First-principles data

Calculations on C10H20MgO12 in P-1 with r2SCAN+D3(BJ) yield a volume of 8 Å³ per atom. When it is measured, the volume is 8.84 Å³/atom (296 K, diffraction).
Calculations on Li7Ni2 in P-31m with DFT-LDA yield a volume of 13 Å³ per atom.
With DFT (PBEsol), we obtain for Pb4ZnSeTe4 in R3m a volume of 30 Å³ per atom.
Calculations on CeFe2Ga3 in P6/mmm with DFT (PBEsol) (remark: doubtful) yield a volume of 16 Å³ per atom.